3R-tungsten disulphide
functional: optB88-vdW
volume: 18 Å³ per atom
experiment: volume 17.74 Å³/atom (diffraction)

Ga2AlPAs2 (Cm), +2% biaxial strain in the (001) plane, other dimensions held
functional: DFT (PBEsol)
electron effective mass: 0.07 electron masses

SnZr₃S₂Se₆ (Pm)
functional: GFN1-xTB (tight binding)
remark: doubtful: it relaxed to a cell whose proportions differ from the given one's by over 8%
shear modulus (Hill average): 14.75 GPa
Young's modulus (Hill average): 39.70 GPa

ordered AlP₀.₂₅As₀.₇₅ (Pmm2), +2% equibiaxial strain in (001)
functional: HSE06@PBE
calculated band gap: 1.9 eV

HfWO₅ (Pmn2₁), +1% equibiaxial strain in (010)
functional: PET-OMat-S (machine-learned potential)
remark: doubtful
volume: 15 Å³ per atom

GaScO₃ (R-3)
functional: B3LYP
calculated band gap: 6.5 eV

ordered In₀.₅Ga₀.₅P₀.₇₅As₀.₂₅ (R3m), +1.5% axial strain in the [0001] direction
functional: r2SCAN meta-GGA
lattice constant a: 4.033 Å
lattice constant c: 40.52 Å
density: 4.686 g/cm³
mean distance to the nearest neighbour: 2.452 Å
shortest distance from In to its first shell of neighbours: 2.517 Å
longest distance from In to its first shell of neighbours: 2.641 Å

LaAgTi2O6 (P4/mmm), +2.4% biaxial strain in the (001) plane
functional: DFT (PBE)
remark: doubtful
hole mass (harmonic mean over directions): 1.708 m_e